Relaxed structures from a DFT study of Ta on Ge's site in GeSe (Pnma)

They can include metastable forms and reference structures, such as a clean host or a free molecule. Learned potentials proposed many of the starting structures, and made any amorphous part.

A periodic cell (Ge23Se24Ta, charge +1, atomic moments summing to 1.3 μB), relaxed in r2SCAN+rVV10 with forces of up to 0.20 eV/Å left:
48
Lattice="0 -3.7969 -9.0978 0 -11.3908 0 -10.9665 0 -4.5489" pbc="T T T"
Ta -10.258 -14.107 -13.042
Se -9.419 -12.187 -11.532
Se -9.517 -4.716 -11.478
Se -9.274 -8.454 -11.446
Ge -6.943 -12.262 -10.904
Ge -6.99 -4.684 -10.866
Ge -6.813 -8.451 -10.806
Ge -1.373 -12.525 -9.659
Ge -1.317 -8.556 -9.47
Se -7.187 -10.381 -9.174
Se -7.231 -2.784 -9.235
Se -7.173 -6.58 -9.092
Se -3.806 -8.567 -8.985
Se -3.591 -4.755 -9.029
Se -3.742 -12.434 -8.934
Ge -9.655 -10.417 -8.576
Ge -9.682 -2.836 -8.591
Ge -9.646 -6.616 -8.495
Ge -4.111 -10.479 -7.279
Ge -4.057 -6.639 -7.329
Ge -3.944 -2.957 -7.29
Se -9.307 -12.339 -6.957
Se -9.275 -4.698 -6.89
Se -1.621 -10.427 -6.765
Se -1.594 -6.697 -6.767
Se -1.388 -2.831 -6.767
Se -9.424 -8.601 -6.729
Ge -6.789 -4.661 -6.302
Ge -6.888 -12.235 -6.199
Ge -6.926 -8.59 -6.146
Ge -1.151 -12.261 -5.086
Ge -0.974 -4.84 -5.131
Ge -1.351 -8.562 -5.029
Se -3.68 -12.444 -4.599
Se -3.866 -8.55 -4.558
Se -7.098 -6.562 -4.599
Se -7.178 -2.796 -4.595
Se -7.639 -10.457 -4.527
Se -3.518 -4.786 -4.398
Ge -9.575 -6.479 -4.088
Ge -9.659 -2.843 -4.06
Ge -4.246 -10.535 -2.966
Ge -4.125 -6.679 -2.807
Ge -3.985 -2.869 -2.806
Se -1.788 -10.435 -2.356
Se -1.519 -2.829 -2.116
Se -1.638 -6.733 -2.04
Ge -1.189 -0.79 -0.64

A periodic cell (Ge23Se24Ta, charge +1, atomic moments summing to 1.2 μB), relaxed in r2SCAN+rVV10:
48
Lattice="0 -3.7969 -9.0978 0 -11.3908 0 -10.9665 0 -4.5489" pbc="T T T"
Se -9.268 -8.497 -11.48
Se -9.457 -12.206 -11.357
Se -9.533 -4.8 -11.355
Ta -8.115 -14.22 -11.14
Ge -6.743 -8.482 -10.907
Ge -6.01 -12.11 -10.663
Ge -6.007 -4.883 -10.678
Ge -1.402 -4.726 -9.664
Ge -1.352 -8.535 -9.606
Se -7.002 -10.322 -9.182
Se -6.987 -6.652 -9.167
Se -3.891 -12.37 -8.979
Se -3.823 -8.571 -9.036
Se -3.914 -4.741 -8.979
Se -7.04 -2.748 -8.923
Ge -9.528 -10.416 -8.715
Ge -9.533 -6.624 -8.729
Ge -9.721 -2.784 -8.568
Ge -4.214 -10.419 -7.312
Ge -4.232 -6.74 -7.324
Ge -4.189 -2.862 -7.186
Se -9.36 -12.249 -6.958
Se -9.332 -8.511 -6.95
Se -9.379 -4.736 -7.001
Se -1.683 -2.846 -6.856
Se -1.69 -10.441 -6.787
Se -1.706 -6.62 -6.826
Ge -6.91 -4.678 -6.299
Ge -6.908 -12.211 -6.22
Ge -6.893 -8.505 -6.201
Ge -1.26 -12.367 -5.161
Ge -1.297 -4.711 -5.186
Ge -1.286 -8.51 -5.148
Se -3.771 -12.37 -4.572
Se -3.779 -8.55 -4.579
Se -7.194 -6.589 -4.58
Se -3.843 -4.751 -4.594
Se -7.242 -2.757 -4.628
Se -7.125 -10.385 -4.452
Ge -9.652 -6.619 -4.035
Ge -9.696 -2.835 -4.04
Ge -4.14 -10.449 -2.931
Ge -4.144 -6.668 -2.92
Ge -4.164 -2.859 -2.909
Se -1.697 -10.436 -2.248
Se -1.724 -6.638 -2.209
Se -1.737 -2.842 -2.201
Ge -1.378 -8.534 -0.572

A periodic cell (Ge47Se48Ta, charge +1, atomic moments summing to 1.2 μB), relaxed in r2SCAN+rVV10:
96
Lattice="-10.9665 0 9.0978 10.9665 0 9.0978 0 11.3908 9.0978" pbc="T T T"
Se -1.634 0.95 2.243
Ge -1.335 2.831 3.943
Se 3.935 0.952 4.707
Ge 1.227 0.955 5.146
Ge -4.105 0.947 6.26
Se 1.616 2.888 6.746
Se -1.578 0.952 6.834
Se -1.579 4.756 6.809
Se 1.654 6.655 6.788
Ge 4.123 2.867 7.334
Ge -1.261 2.866 8.511
Ge -1.318 6.64 8.529
Se 3.87 0.954 9.014
Se -3.783 2.858 9.071
Se 7.104 2.856 9.118
Se 3.885 4.739 9.062
Se -3.852 6.643 9.109
Se -6.96 0.955 9.239
Ge 1.373 0.949 9.603
Ge 1.38 4.732 9.622
Ge 1.389 8.51 9.633
Ge -4.046 0.942 10.728
Ge 6.831 0.947 10.828
Ge -4.051 4.728 10.774
Ge 6.837 4.746 10.829
Ge -4.125 8.533 10.836
Se 1.629 2.829 11.315
Se 1.64 6.606 11.341
Se -1.568 0.941 11.365
Se -9.476 2.931 11.39
Se -1.591 4.736 11.411
Se -1.615 8.53 11.384
Se 1.501 10.375 11.389
Ta -8.065 0.963 11.569
Ge 4.13 2.808 11.917
Ge 4.146 6.539 11.903
Ge -6.828 6.758 11.912
Ge -6.057 3.103 12.069
Ge -1.333 10.463 13.041
Ge -1.302 2.832 13.061
Ge -1.325 6.657 13.118
Se 3.863 0.948 13.644
Se 3.876 4.682 13.632
Se -6.981 4.857 13.636
Se 3.989 8.441 13.624
Se -7.099 8.611 13.64
Se -3.873 2.834 13.735
Se 7.124 2.839 13.66
Se -3.829 6.643 13.672
Se 7.13 6.63 13.67
Se -3.841 10.447 13.659
Ge -9.528 4.761 14.09
Ge 1.444 8.547 14.075
Ge 1.38 4.695 14.236
Ge 1.376 0.951 14.273
Ge 6.869 4.717 15.373
Ge -4.112 4.811 15.433
Ge 6.836 8.463 15.426
Ge -4.104 8.558 15.368
Ge -4.137 0.943 15.498
Se 1.617 10.41 15.837
Se -1.601 4.725 15.927
Se 1.663 6.637 15.859
Se -1.584 8.525 15.903
Se 9.349 8.55 15.942
Se -1.644 0.941 15.955
Se 1.629 2.817 15.992
Ge 4.123 10.423 16.438
Ge 4.16 6.622 16.493
Ge -6.804 6.676 16.496
Ge 4.124 2.822 16.579
Ge -6.846 10.469 16.587
Ge -1.309 6.635 17.612
Ge -1.26 10.419 17.598
Ge -1.346 2.846 17.677
Ge 9.618 10.431 17.684
Se 3.883 4.734 18.238
Se -3.842 6.644 18.208
Se 3.869 8.553 18.159
Se -3.78 10.42 18.166
Se 7.101 10.425 18.223
Se -7.076 8.564 18.253
Ge 1.388 4.795 18.733
Ge 1.364 8.559 18.729
Ge -4.047 8.554 19.875
Se 1.62 10.46 20.419
Se -1.62 4.762 20.483
Se 1.632 6.689 20.452
Se -1.584 8.546 20.506
Ge 4.127 10.48 21.015
Ge -6.042 10.201 21.166
Ge -1.332 6.627 22.224
Ge -1.295 10.445 22.16
Se -3.872 10.448 22.826
Ge 1.369 8.594 23.354
Se 1.628 10.476 25.096

A periodic cell (Ge23Se24Ta, charge +2, atomic moments summing to 0.6 μB), relaxed in r2SCAN+rVV10 with forces of up to 0.13 eV/Å left:
48
Lattice="0 -3.7969 -9.0978 0 -11.3908 0 -10.9665 0 -4.5489" pbc="T T T"
Se -9.288 -8.483 -11.484
Se -9.457 -12.224 -11.385
Se -9.576 -4.772 -11.364
Ta -8.129 -14.24 -11.312
Ge -6.767 -8.464 -10.886
Ge -5.973 -4.921 -10.598
Ge -6.006 -12.059 -10.516
Ge -1.308 -8.54 -9.612
Se -7.014 -10.265 -9.103
Se -7.027 -6.656 -9.125
Se -7.045 -2.771 -9.06
Se -3.856 -12.34 -9
Se -3.791 -8.573 -9.047
Se -3.904 -4.764 -9.015
Ge -9.547 -10.403 -8.689
Ge -9.585 -6.609 -8.684
Ge -9.791 -2.765 -8.59
Ge -4.185 -10.398 -7.309
Ge -4.25 -6.764 -7.337
Ge -4.265 -2.845 -7.289
Se -9.343 -12.249 -6.959
Se -9.382 -4.7 -6.991
Se -9.364 -8.499 -6.923
Se -1.685 -10.457 -6.791
Se -1.739 -6.621 -6.804
Se -1.776 -2.858 -6.841
Ge -6.889 -12.263 -6.263
Ge -6.916 -4.665 -6.301
Ge -6.903 -8.441 -6.24
Ge -1.276 -8.525 -5.154
Ge -1.364 -4.717 -5.157
Ge -1.315 -12.381 -5.15
Se -7.201 -6.561 -4.585
Se -7.232 -2.753 -4.62
Se -3.806 -12.394 -4.54
Se -7.056 -10.375 -4.51
Se -3.765 -8.558 -4.547
Se -3.868 -4.78 -4.503
Ge -9.678 -2.838 -4.066
Ge -9.656 -6.603 -4.044
Ge -4.122 -10.467 -2.912
Ge -4.078 -6.702 -2.875
Ge -4.124 -2.876 -2.849
Se -1.665 -10.455 -2.275
Se -1.656 -6.645 -2.218
Se -1.683 -2.848 -2.21
Ge -1.285 -8.562 -0.606
Ge -1.361 -0.93 -0.582

A periodic cell (Ge47Se48Ta, charge +2, atomic moments summing to 0.6 μB), relaxed in r2SCAN+rVV10:
96
Lattice="-10.9665 0 9.0978 10.9665 0 9.0978 0 11.3908 9.0978" pbc="T T T"
Se -1.652 0.957 2.22
Ge -1.356 2.833 3.917
Se 3.895 0.947 4.565
Ge 1.406 4.749 5.026
Ge 1.217 0.959 5.17
Ge -4.102 0.961 6.249
Ge 6.782 0.936 6.406
Se -1.576 0.957 6.829
Se 1.611 2.882 6.776
Se -1.604 4.753 6.814
Se 1.632 6.652 6.798
Ge 4.124 2.853 7.357
Ge -1.283 2.864 8.514
Ge -1.332 6.636 8.524
Se 3.86 0.952 9.042
Se -3.812 2.837 9.095
Se 7.065 2.861 9.104
Se 3.876 4.732 9.073
Se -6.923 0.977 9.16
Se -3.876 6.616 9.152
Ge 1.356 0.949 9.609
Ge 1.365 4.727 9.611
Ge 1.369 8.484 9.586
Ge -4.018 0.928 10.777
Ge 6.804 0.951 10.819
Ge -4.067 4.705 10.767
Ge 6.821 4.752 10.821
Ge -4.153 8.542 10.846
Se 1.601 2.835 11.321
Se -9.467 2.89 11.308
Se 1.618 6.623 11.324
Ta -8.074 0.918 11.375
Se -1.55 0.94 11.371
Se -1.633 4.749 11.409
Se -1.641 8.541 11.378
Se 1.459 10.4 11.359
Ge 4.108 2.82 11.924
Ge 4.131 6.534 11.895
Ge -6.848 6.782 11.916
Ge -6.021 3.171 12.192
Ge -1.363 10.479 13.029
Ge -1.296 2.846 13.053
Ge -1.35 6.678 13.116
Se 7.105 2.841 13.643
Se 3.848 4.691 13.634
Se 3.973 8.422 13.626
Se 3.864 0.956 13.657
Se -6.991 4.91 13.685
Se 7.102 6.621 13.65
Se -3.85 6.673 13.672
Se -7.113 8.622 13.657
Se -3.858 10.46 13.651
Se -3.888 2.855 13.751
Ge 1.427 8.55 14.094
Ge 1.348 4.707 14.236
Ge 1.385 0.956 14.275
Ge 6.84 4.71 15.356
Ge -4.12 4.849 15.439
Ge 6.805 8.451 15.409
Ge -4.112 8.585 15.37
Se -1.685 0.946 15.943
Se -1.616 4.733 15.921
Se 1.639 6.652 15.858
Se -1.595 8.538 15.894
Se 9.316 8.545 15.941
Se 1.606 10.411 15.856
Se 1.607 2.833 15.989
Ge 4.106 2.898 16.51
Ge 4.15 6.639 16.483
Ge -6.813 6.654 16.505
Ge -6.818 10.414 16.545
Ge 4.111 10.434 16.454
Ge -1.321 6.642 17.605
Ge -1.267 10.42 17.595
Ge -1.387 2.847 17.674
Ge 9.572 10.436 17.677
Se 3.87 4.754 18.218
Se -3.862 6.658 18.202
Se -7.094 8.56 18.249
Se 3.861 8.556 18.161
Se -3.79 10.432 18.183
Se 7.06 10.425 18.21
Ge 1.374 4.813 18.707
Ge 1.354 8.56 18.74
Ge -4.04 8.553 19.867
Se 1.607 10.465 20.43
Se -1.632 4.766 20.466
Se 1.615 6.681 20.458
Se -1.593 8.542 20.511
Ge 4.112 10.487 21.027
Ge -6.004 10.143 21.179
Ge -1.356 6.615 22.222
Ge -1.285 10.432 22.168
Se -3.879 10.441 22.831
Ge 1.352 8.614 23.37
Se 1.635 10.487 25.117

A periodic cell (Ge23Se24Ta, charge +1), relaxed in HSE06:
48
Lattice="0 -3.7969 -9.0978 0 -11.3908 0 -10.9665 0 -4.5489" pbc="T T T"
Ta -10.192 -14.271 -13.235
Se -9.483 -12.326 -11.624
Se -9.484 -4.745 -11.574
Se -9.266 -8.527 -11.418
Ge -7.05 -12.377 -10.817
Ge -6.838 -8.475 -10.735
Ge -7.066 -4.607 -10.679
Ge -1.288 -8.602 -9.454
Se -7.283 -10.439 -9.142
Se -3.643 -12.451 -9.002
Se -3.785 -8.573 -9.004
Se -7.229 -6.565 -9.025
Se -3.582 -4.744 -9.043
Se -7.511 -2.729 -9.044
Ge -9.716 -10.369 -8.501
Ge -9.697 -6.589 -8.448
Ge -9.996 -2.77 -8.247
Ge -4.057 -10.515 -7.351
Ge -3.992 -6.654 -7.326
Ge -3.934 -2.934 -7.335
Se -1.352 -2.853 -6.877
Se -1.575 -10.417 -6.824
Se -1.511 -6.693 -6.841
Se -9.353 -4.722 -6.764
Se -9.412 -8.553 -6.736
Se -9.433 -12.101 -6.621
Ge -6.836 -4.633 -6.283
Ge -6.905 -12.2 -6.157
Ge -6.891 -8.527 -6.198
Ge -1.117 -12.261 -5.176
Ge -0.906 -4.812 -5.247
Ge -1.303 -8.564 -5.089
Se -3.643 -12.485 -4.689
Se -3.818 -8.526 -4.642
Se -7.1 -6.562 -4.601
Se -7.175 -2.777 -4.555
Se -7.54 -10.365 -4.521
Se -3.389 -4.778 -4.444
Ge -9.578 -6.554 -4.072
Ge -9.641 -2.904 -4.036
Ge -4.234 -10.537 -3.089
Ge -4.04 -6.669 -2.871
Ge -3.926 -2.875 -2.879
Se -1.805 -10.46 -2.461
Se -1.577 -6.752 -2.072
Se -1.475 -2.788 -2.029
Ge -1.261 -8.804 -0.642
Ge -1.233 -0.685 -0.616

A periodic cell (Ge23Se24Ta, charge +1, net moment 2 μB), relaxed in HSE06:
48
Lattice="0 -3.7969 -9.0978 0 -11.3908 0 -10.9665 0 -4.5489" pbc="T T T"
Ta -10.221 -14.36 -13.146
Se -9.509 -12.352 -11.569
Se -9.46 -4.797 -11.462
Se -9.27 -8.566 -11.425
Ge -7.042 -12.367 -10.849
Ge -6.815 -8.509 -10.812
Ge -6.986 -4.579 -10.79
Ge -1.298 -8.599 -9.469
Se -7.239 -10.438 -9.17
Se -7.095 -6.539 -9.158
Se -7.435 -2.728 -9.069
Se -3.632 -12.436 -9.005
Se -3.79 -8.584 -9.01
Se -3.666 -4.757 -9.002
Ge -9.553 -6.544 -8.617
Ge -9.668 -10.342 -8.532
Ge -9.881 -2.756 -8.291
Ge -4.073 -10.519 -7.353
Ge -4.047 -6.699 -7.31
Ge -3.953 -2.899 -7.319
Se -9.323 -8.429 -6.914
Se -1.594 -10.425 -6.804
Se -1.565 -6.683 -6.8
Se -9.292 -4.728 -6.818
Se -1.398 -2.883 -6.827
Se -9.424 -12.097 -6.629
Ge -6.884 -8.521 -6.196
Ge -6.811 -4.632 -6.235
Ge -6.925 -12.158 -6.127
Ge -1.117 -12.283 -5.159
Ge -1.281 -8.557 -5.092
Ge -1.039 -4.826 -5.133
Se -3.654 -12.454 -4.636
Se -3.78 -8.556 -4.598
Se -7.126 -6.575 -4.579
Se -7.602 -10.331 -4.522
Se -3.542 -4.772 -4.453
Se -7.171 -2.76 -4.533
Ge -9.604 -6.592 -4.087
Ge -9.631 -2.911 -4.01
Ge -4.202 -10.53 -3.011
Ge -4.006 -2.864 -2.862
Ge -4.061 -6.691 -2.847
Se -1.758 -10.474 -2.391
Se -1.584 -6.702 -2.123
Se -1.526 -2.813 -2.046
Ge -1.251 -8.717 -0.651
Ge -1.335 -0.789 -0.596

A periodic cell (Ge23Se24Ta, net moment 1 μB), relaxed in HSE06:
48
Lattice="0 -3.7969 -9.0978 0 -11.3908 0 -10.9665 0 -4.5489" pbc="T T T"
Ge -9.751 -10.362 -13.128
Ge -9.779 -6.693 -13.092
Ta -10.346 -14.231 -12.663
Se -9.503 -12.209 -11.388
Se -9.275 -8.533 -11.426
Se -9.458 -4.851 -11.365
Ge -6.951 -12.3 -10.955
Ge -6.923 -4.666 -10.988
Ge -6.772 -8.488 -10.903
Se -7.135 -2.807 -9.271
Se -7.092 -10.421 -9.232
Se -7.042 -6.564 -9.231
Se -3.45 -12.438 -9.08
Se -3.661 -8.563 -9.059
Se -3.482 -4.711 -9.006
Ge -9.554 -10.391 -8.673
Ge -9.505 -6.617 -8.708
Ge -9.587 -2.845 -8.669
Ge -3.993 -10.512 -7.441
Ge -3.969 -6.665 -7.367
Ge -3.985 -2.85 -7.389
Se -9.314 -12.344 -7.026
Se -9.296 -8.493 -6.995
Se -9.251 -4.731 -6.989
Se -1.599 -10.426 -6.719
Se -1.597 -6.634 -6.592
Se -1.532 -2.926 -6.577
Ge -6.835 -4.695 -6.237
Ge -6.98 -12.205 -6.137
Ge -6.961 -8.611 -6.139
Ge -1.307 -12.294 -5.008
Ge -1.403 -8.55 -4.977
Se -3.799 -12.384 -4.556
Se -7.265 -6.614 -4.587
Ge -1.395 -4.877 -4.613
Se -7.311 -2.808 -4.579
Se -7.85 -10.43 -4.502
Se -3.902 -8.594 -4.526
Se -3.905 -4.756 -4.515
Ge -4.103 -10.508 -2.856
Ge -4.142 -6.685 -2.824
Ge -4.05 -2.864 -2.794
Se -1.563 -10.478 -2.43
Se -1.662 -6.663 -2.364
Se -1.581 -2.836 -2.296
Ge -1.249 -4.771 -0.727
Ge -1.06 -8.989 -0.511
Ge -1.095 -0.552 -0.487

A periodic cell (Ge23Se24Ta, charge +3), relaxed in DD-RSH-CAM:
48
Lattice="0 -3.7969 -9.0978 0 -11.3908 0 -10.9665 0 -4.5489" pbc="T T T"
Ta -8.159 -14.193 -11.524
Se -9.322 -8.485 -11.47
Se -9.531 -12.262 -11.411
Se -9.589 -4.704 -11.437
Ge -6.786 -8.454 -10.878
Ge -6 -12.012 -10.565
Ge -5.976 -4.928 -10.522
Ge -1.298 -8.56 -9.6
Se -7.102 -2.794 -9.22
Se -7.004 -10.26 -9.094
Se -3.769 -8.575 -9.063
Se -7.038 -6.671 -9.079
Se -3.886 -12.341 -9.027
Se -3.893 -4.786 -8.985
Ge -9.535 -10.409 -8.657
Ge -9.601 -6.589 -8.655
Ge -9.758 -2.787 -8.509
Ge -4.206 -10.396 -7.328
Ge -4.215 -6.788 -7.324
Ge -4.302 -2.848 -7.311
Se -9.3 -12.269 -6.912
Se -9.343 -8.485 -6.925
Se -9.35 -4.7 -6.917
Se -1.717 -10.46 -6.805
Se -1.724 -6.635 -6.796
Se -1.824 -2.849 -6.835
Ge -6.847 -12.357 -6.266
Ge -6.855 -8.336 -6.296
Ge -6.877 -4.645 -6.229
Ge -1.346 -12.37 -5.158
Ge -1.285 -8.548 -5.153
Ge -1.355 -4.706 -5.166
Se -6.983 -10.361 -4.58
Se -7.213 -6.557 -4.551
Se -3.821 -12.393 -4.523
Se -3.769 -8.566 -4.535
Se -3.846 -4.776 -4.485
Se -7.244 -2.754 -4.549
Ge -9.693 -6.56 -4.072
Ge -9.717 -2.861 -4.084
Ge -4.09 -10.468 -2.869
Ge -4.042 -6.697 -2.869
Ge -4.122 -2.881 -2.844
Se -1.649 -10.471 -2.264
Se -1.633 -6.651 -2.225
Se -1.692 -2.869 -2.185
Ge -1.305 -8.561 -0.593
Ge -1.339 -0.949 -0.57

A periodic cell (Ge23Se24Ta, charge +2, net moment 1 μB), relaxed in DD-RSH-CAM:
48
Lattice="0 -3.7969 -9.0978 0 -11.3908 0 -10.9665 0 -4.5489" pbc="T T T"
Se -9.482 -12.317 -11.694
Se -9.489 -4.728 -11.643
Se -9.286 -8.519 -11.469
Ge -7.043 -12.361 -10.837
Ge -6.852 -8.475 -10.763
Ge -7.065 -4.614 -10.702
Ge -1.326 -8.623 -9.39
Se -7.324 -10.432 -9.165
Se -7.544 -2.725 -9.075
Se -3.723 -12.47 -8.971
Se -3.831 -8.601 -8.998
Se -7.26 -6.572 -9.049
Se -3.656 -4.768 -9.018
Ge -9.742 -10.373 -8.466
Ge -9.734 -6.596 -8.423
Ge -10.023 -2.786 -8.255
Ge -4.096 -10.526 -7.315
Ge -4.042 -6.694 -7.309
Ge -3.936 -2.956 -7.281
Se -1.583 -10.442 -6.87
Se -1.535 -6.714 -6.871
Se -1.327 -2.859 -6.922
Se -9.32 -4.723 -6.767
Se -9.416 -8.581 -6.658
Se -9.416 -12.127 -6.603
Ge -6.781 -4.639 -6.298
Ge -6.872 -12.215 -6.176
Ge -6.86 -8.53 -6.188
Ge -0.856 -4.833 -5.299
Ge -1.031 -12.284 -5.234
Ge -1.263 -8.581 -5.138
Se -3.566 -12.489 -4.677
Se -3.778 -8.567 -4.629
Se -7.062 -6.559 -4.598
Se -7.132 -2.785 -4.559
Se -7.491 -10.387 -4.517
Se -3.348 -4.787 -4.444
Ta -10.144 -10.443 -4.237
Ge -9.561 -6.512 -4.164
Ge -9.615 -2.933 -4.124
Ge -4.225 -10.569 -3.078
Ge -4.053 -6.679 -2.889
Ge -3.954 -2.89 -2.898
Se -1.795 -10.474 -2.401
Se -1.587 -6.738 -2.068
Se -1.503 -2.834 -2.014
Ge -1.365 -8.746 -0.631
Ge -1.328 -0.78 -0.624

A periodic cell (Ge23Se24Ta, charge +1, net moment 2 μB), relaxed in DD-RSH-CAM:
48
Lattice="0 -3.7969 -9.0978 0 -11.3908 0 -10.9665 0 -4.5489" pbc="T T T"
Ta -10.207 -14.346 -13.103
Ge -9.644 -6.698 -13.096
Se -9.501 -12.355 -11.543
Se -9.265 -8.559 -11.414
Se -9.44 -4.796 -11.441
Ge -7.006 -12.352 -10.864
Ge -6.787 -8.504 -10.814
Ge -6.95 -4.61 -10.815
Ge -1.28 -8.599 -9.502
Se -7.209 -10.439 -9.168
Se -7.08 -6.551 -9.154
Se -7.352 -2.74 -9.097
Se -3.631 -12.446 -9.037
Se -3.787 -8.599 -9.045
Se -3.658 -4.776 -9.04
Ge -9.656 -10.347 -8.562
Ge -9.563 -6.549 -8.639
Ge -9.816 -2.769 -8.368
Ge -4.097 -10.531 -7.383
Ge -3.97 -2.917 -7.355
Ge -4.085 -6.714 -7.35
Se -9.338 -8.443 -6.922
Se -9.283 -4.728 -6.85
Se -1.612 -10.444 -6.804
Se -1.6 -6.694 -6.793
Se -1.417 -2.898 -6.812
Se -9.397 -12.143 -6.704
Ge -6.893 -8.526 -6.203
Ge -6.8 -4.651 -6.236
Ge -6.903 -12.174 -6.133
Ge -1.153 -12.301 -5.144
Ge -1.312 -8.575 -5.085
Ge -1.113 -4.849 -5.099
Se -3.694 -12.471 -4.631
Se -3.817 -8.572 -4.598
Se -7.149 -6.583 -4.578
Se -7.606 -10.351 -4.529
Se -3.608 -4.783 -4.463
Se -7.177 -2.771 -4.536
Ge -9.633 -6.594 -4.059
Ge -4.215 -10.543 -2.995
Ge -4.091 -6.715 -2.842
Ge -4.027 -2.878 -2.838
Se -1.744 -10.483 -2.419
Se -1.591 -6.708 -2.145
Se -1.521 -2.827 -2.087
Ge -1.235 -8.729 -0.674
Ge -1.31 -0.802 -0.629

A periodic cell (Ge23Se24Ta, net moment 3 μB), relaxed in DD-RSH-CAM:
48
Lattice="0 -3.7969 -9.0978 0 -11.3908 0 -10.9665 0 -4.5489" pbc="T T T"
Ge -9.7 -6.644 -13.088
Ta -10.382 -14.219 -12.818
Se -9.457 -12.246 -11.401
Se -9.256 -8.519 -11.426
Se -9.447 -4.798 -11.382
Ge -6.936 -12.316 -10.984
Ge -6.918 -4.666 -11
Ge -6.758 -8.494 -10.876
Ge -1.234 -8.544 -9.53
Se -7.136 -2.808 -9.28
Se -7.106 -10.434 -9.235
Se -7.037 -6.562 -9.226
Se -3.619 -12.411 -8.959
Se -3.723 -8.551 -9.009
Se -3.561 -4.722 -9.004
Ge -9.569 -10.399 -8.684
Ge -9.514 -6.603 -8.716
Ge -9.579 -2.863 -8.693
Ge -4.086 -10.471 -7.324
Ge -4.07 -6.646 -7.341
Ge -4.03 -2.897 -7.315
Se -9.305 -12.357 -7.049
Se -9.318 -8.485 -6.989
Se -9.245 -4.732 -6.99
Se -1.632 -10.41 -6.691
Se -1.623 -6.648 -6.693
Se -1.522 -2.855 -6.642
Ge -6.828 -4.696 -6.265
Ge -6.954 -12.182 -6.183
Ge -6.954 -8.621 -6.176
Ge -1.268 -12.258 -4.985
Ge -1.353 -8.531 -4.977
Ge -1.21 -4.825 -4.945
Se -7.828 -10.431 -4.562
Se -7.197 -6.617 -4.595
Se -7.254 -2.788 -4.607
Se -3.776 -12.409 -4.542
Se -3.858 -8.534 -4.522
Se -3.686 -4.744 -4.363
Ge -9.65 -6.592 -4.01
Ge -4.219 -10.486 -2.887
Ge -4.092 -6.695 -2.74
Ge -4.016 -2.821 -2.709
Se -1.728 -10.421 -2.369
Se -1.579 -6.705 -2.087
Se -1.504 -2.787 -2.102
Ge -1.228 -8.74 -0.564
Ge -1.173 -0.732 -0.6

A periodic cell (Ge23Se24Ta, charge -1, net moment 2 μB), relaxed in DD-RSH-CAM:
48
Lattice="0 -3.7969 -9.0978 0 -11.3908 0 -10.9665 0 -4.5489" pbc="T T T"
Ge -9.779 -10.391 -13.073
Ge -9.836 -6.648 -13.051
Ta -10.328 -14.232 -12.679
Se -9.268 -8.527 -11.405
Se -9.46 -12.225 -11.342
Se -9.445 -4.842 -11.311
Ge -6.909 -12.299 -10.99
Ge -6.904 -4.686 -11.024
Ge -6.758 -8.489 -10.902
Se -7.088 -2.816 -9.299
Se -7.063 -10.426 -9.237
Se -7.037 -6.567 -9.236
Se -3.647 -8.574 -9.058
Se -3.472 -12.441 -9.015
Se -3.45 -4.694 -8.996
Ge -9.545 -10.395 -8.719
Ge -9.52 -6.626 -8.74
Ge -9.546 -2.837 -8.726
Ge -3.983 -10.505 -7.397
Ge -3.943 -6.662 -7.375
Ge -3.967 -2.868 -7.315
Se -9.299 -12.343 -7.068
Se -9.3 -8.505 -7.007
Se -9.276 -4.73 -7.023
Se -1.578 -10.434 -6.693
Se -1.577 -6.637 -6.603
Se -1.513 -2.91 -6.528
Ge -6.969 -12.209 -6.159
Ge -6.868 -4.694 -6.25
Ge -6.963 -8.617 -6.146
Ge -1.318 -12.301 -4.951
Ge -1.387 -8.545 -4.955
Se -3.832 -12.38 -4.568
Se -3.906 -8.591 -4.552
Se -7.294 -6.611 -4.595
Se -3.914 -4.777 -4.554
Ge -1.388 -4.838 -4.609
Se -7.351 -2.805 -4.596
Se -7.843 -10.441 -4.522
Ge -4.139 -10.497 -2.85
Ge -4.165 -6.694 -2.845
Ge -4.088 -2.89 -2.821
Se -1.613 -10.446 -2.427
Se -1.62 -2.859 -2.358
Se -1.688 -6.697 -2.342
Ge -1.243 -4.771 -0.761
Ge -1.075 -8.973 -0.469
Ge -1.066 -0.49 -0.455

A periodic cell (Ge23Se24Ta, charge -2, net moment 1 μB), relaxed in DD-RSH-CAM:
48
Lattice="0 -3.7969 -9.0978 0 -11.3908 0 -10.9665 0 -4.5489" pbc="T T T"
Ge -9.749 -10.381 -13.102
Ge -9.813 -6.641 -13.081
Ta -10.353 -14.226 -12.599
Se -9.257 -8.521 -11.424
Se -9.488 -12.171 -11.335
Se -9.439 -4.877 -11.313
Ge -6.937 -12.296 -11.017
Ge -6.889 -4.698 -11.049
Ge -6.752 -8.493 -10.887
Ge -1.019 -12.848 -9.494
Se -7.106 -2.821 -9.334
Se -7.078 -10.43 -9.23
Se -7.021 -6.567 -9.229
Se -3.708 -8.568 -9.059
Se -3.462 -12.454 -8.993
Se -3.418 -4.685 -8.983
Ge -9.507 -6.625 -8.759
Ge -9.563 -10.394 -8.701
Ge -9.558 -2.85 -8.744
Ge -4.009 -10.523 -7.4
Ge -3.972 -6.627 -7.383
Ge -3.959 -2.889 -7.313
Se -9.302 -12.365 -7.074
Se -9.292 -8.49 -7.003
Se -9.268 -4.739 -7.031
Se -1.607 -10.429 -6.683
Se -1.61 -6.635 -6.597
Se -1.472 -2.902 -6.46
Ge -6.848 -4.716 -6.284
Ge -6.976 -12.183 -6.165
Ge -6.967 -8.646 -6.139
Ge -1.417 -8.535 -4.959
Ge -1.353 -12.285 -4.915
Se -3.866 -12.369 -4.562
Se -7.266 -6.624 -4.592
Se -3.933 -4.776 -4.559
Ge -1.401 -4.812 -4.57
Se -7.329 -2.812 -4.634
Se -7.865 -10.446 -4.469
Se -3.933 -8.595 -4.536
Ge -4.166 -10.496 -2.815
Ge -4.176 -6.687 -2.837
Ge -4.119 -2.891 -2.829
Se -1.636 -10.423 -2.404
Se -1.66 -2.88 -2.376
Se -1.717 -6.698 -2.324
Ge -1.303 -4.777 -0.75
Ge -0.948 -0.415 -0.461
